{"compound": "InGaN2", "space_group": "Cm", "system": "+3.6% shear strain between [100] and [010]", "method": "PBE+D3(BJ)", "theoretical E_gap [eV]": 0.35, "measured": "In0.5Ga0.5N (alloy, wurtzite, P63mc): band gap 1.75 eV (film, 295 K, optical absorption)"}
{"compound": "cubic ordered Na₀.₇₅Li₀.₂₅Cl", "space_group": "P4̄3m", "method": "GW (G0W0 from PBEsol)", "theoretical E_gap [eV]": 7.96}
{"compound": "rhombohedral GaP", "space_group": "R3̄m", "method": "GW (G0W0 from PBE)", "theoretical E_gap [eV]": 1.29, "measured": "GaP (cubic, F-43m): band gap 2.26 eV (300 K)"}
{"compound": "SnSi2O6", "space_group": "C2", "system": "-1.6% biaxial strain in the (001) plane", "method": "PBE0@PBE", "theoretical E_gap [eV]": 6.00}
{"compound": "tetragonal Al₅P₂As₂Sb", "space_group": "I4̄m2", "system": "fixed Ga₅P₂As₂Sb cell", "method": "PW91", "theoretical E_gap [eV]": 0.92}
{"compound": "monoclinic ordered Ge₀.₇₅Si₀.₂₅O₂", "space_group": "P2/m", "system": "under biaxial strain of +2% in the (100) plane", "method": "GW (G0W0 from PBE)", "theoretical E_gap [eV]": 4.18}
{"compound": "α-CsSO2F", "space_group": "Pnma", "method": "PBE0@PBE", "theoretical E_gap [eV]": 7.05}
{"compound": "rhombohedral Mg₂AsI", "space_group": "R3m", "system": "ε = +3% along [112̄0], all other strain components zero", "method": "HSE06@PBE", "theoretical E_gap [eV]": 1.38}
{"compound": "14H-SiC", "space_group": "P3m1", "system": "5 GPa", "method": "DFT-r2SCAN", "theoretical E_gap [eV]": 2.18, "measured": "SiC (6H, P63mc) at ambient pressure: band gap 3.02 eV"}
{"compound": "monoclinic Mn₂P₂O₇", "space_group": "C2/m", "system": "initially C2/m", "method": "DFT-r2SCAN", "theoretical E_gap [eV]": 2.85}
{"compound": "L12 TaCo₃", "space_group": "Pm3̄m", "system": "under biaxial strain of -0.75% in the (110) plane", "method": "DFT-PBEsol", "theoretical E_gap [eV]": 0.00}
{"compound": "trigonal La₂BiAl₃O₉", "space_group": "P3̄m1", "method": "WC", "theoretical E_gap [eV]": 2.92}
{"compound": "Ca3MnO4", "space_group": "P4/mmm", "method": "r²SCAN+rVV10", "remark": "not the ground state", "theoretical E_gap [eV]": 1.48}
{"compound": "MgCdSSe", "space_group": "P3m1", "system": "-0.8% biaxial strain in the (10-10) plane", "method": "GW (G0W0 from PBE)", "theoretical E_gap [eV]": 2.34}
{"compound": "cubic Ba₂ZrHfO₆", "space_group": "Fm3̄m", "method": "DFT-PBE", "theoretical E_gap [eV]": 3.30}
{"compound": "rhombohedral SnGeBi₂Te₅", "space_group": "R3m", "method": "HSE03", "theoretical E_gap [eV]": 0.38}